Simulation summary

Within PBEsol, barium strontium hafnium oxide (BaSrHf2O6) (P4/mmm) (+0.75% biaxial strain in the (001) plane) is found to have a lattice constant a of 4.152 Å, a lattice constant c of 8.214 Å, a density of 7.951 g/cm³, a mean distance to the nearest neighbour of 2.230 Å, a shortest distance from Ba to its first shell of neighbours of 2.936 Å and a longest distance from Ba to its first shell of neighbours of 2.952 Å.
gallium aluminum nitride (GaAl2N3) (P3m1) (P3m1 order with 17% unlike pairs) was studied in LDA, where its lattice constant a equals 3.115 Å, its lattice constant c equals 15.07 Å, its density equals 4.347 g/cm³ and its mean distance to the nearest neighbour equals 1.894 Å.
γ-CuBr (+1% biaxial strain in the (111) plane) was studied in PBE, where its lattice constant a equals 5.742 Å, its density equals 5.035 g/cm³, its mean distance to the nearest neighbour equals 2.486 Å, its shortest distance from Cu to its first shell of neighbours equals 2.486 Å and its longest distance from Cu to its first shell of neighbours equals 2.488 Å. In experiments on unstrained CuBr (F-43m), the density is 5.05 g/cm³. In experiments on unstrained CuBr (sphalerite, F-43m), a = 5.691 Å (298 K).
Sc4InN5 (I4/mmm) was studied in PBE, where its lattice constant a equals 3.218 Å, its lattice constant c equals 22.90 Å, its density equals 5.106 g/cm³, its mean distance to the nearest neighbour equals 2.243 Å, its shortest distance from Sc to its first shell of neighbours equals 2.218 Å and its longest distance from Sc to its first shell of neighbours equals 2.342 Å.
vanadium chromium selenide (VCrSe2) (C2/m) (+1% biaxial strain in the (001) plane) was studied in PBE, where its lattice constant a equals 6.300 Å, its lattice constant b equals 3.904 Å, its lattice constant c equals 5.944 Å, its density equals 5.930 g/cm³, its mean distance to the nearest neighbour equals 2.581 Å and its shortest distance from Se to its first shell of neighbours equals 2.566 Å.
Within PBEsol, Na2SnWO6 (R-3) (-1.5% biaxial strain in the (0001) plane) is found to have a lattice constant a of 5.407 Å, a lattice constant c of 13.71 Å, a density of 6.380 g/cm³, a mean distance to the nearest neighbour of 2.002 Å, a shortest distance from Na to its first shell of neighbours of 2.297 Å and a longest distance from Na to its first shell of neighbours of 2.297 Å.
Within r2SCAN, tantalum niobium phosphide (TaNbP2) (Imm2) (+1.5% biaxial strain in the (001) plane) is found to have a lattice constant a of 3.376 Å, a lattice constant b of 3.381 Å, a lattice constant c of 33.88 Å, a density of 8.653 g/cm³, a mean distance to the nearest neighbour of 2.539 Å and a shortest distance from Nb to its first shell of neighbours of 2.543 Å.
Within PBEsol, half-Heusler BiPtY (-4.5% biaxial strain in the (111) plane) is found to have a lattice constant a of 6.551 Å, a density of 11.71 g/cm³, a mean distance to the nearest neighbour of 2.796 Å, a shortest distance from Y to its first shell of neighbours of 2.800 Å, a longest distance from Y to its first shell of neighbours of 2.947 Å and a strain normal to the (111) plane of 4.327 %. In experiments on unstrained BiPtY (F-43m), a = 6.651 Å (single crystal).
Within PBEsol, dysprosium manganese silicide (DyMn2Si2) (I4/mmm) is found to have a lattice constant a of 3.852 Å, a lattice constant c of 10.14 Å, a density of 7.253 g/cm³ and a mean distance to the nearest neighbour of 2.461 Å. Experiment gives it a = 3.923, c = 10.453 Å (ThCr2Si2 type, powder, X-ray diffraction).
Within PBEsol, B4 ZnO (+0.75% biaxial strain in the (0001) plane) is found to have a lattice constant a of 3.256 Å, a lattice constant c of 5.175 Å, a density of 5.690 g/cm³, a mean distance to the nearest neighbour of 1.975 Å, a shortest distance from Zn to its first shell of neighbours of 1.975 Å and a longest distance from Zn to its first shell of neighbours of 1.982 Å. Measurements on unstrained ZnO (hexagonal (6mm), P63mc) find a density of 5.68 g/cm³ (single crystal). Measurements on unstrained ZnO (wurtzite, P63mc) find a = 3.25, c = 5.213 Å (298 K).
VScSe2Te2 (P-6m2) (+2% biaxial strain in the (0001) plane) was studied in PBE+D3(BJ), where its lattice constant a equals 3.493 Å, its lattice constant c equals 13.51 Å, its density equals 5.921 g/cm³, its mean distance to the nearest neighbour equals 2.719 Å, its shortest distance from Sc to its first shell of neighbours equals 2.898 Å and its longest distance from Sc to its first shell of neighbours equals 2.898 Å.
Within PBE+U, holmium chromium oxide (Ho2Cr2O7) (I41/a) is found to have a lattice constant a of 7.091 Å and a lattice constant c of 10.01 Å.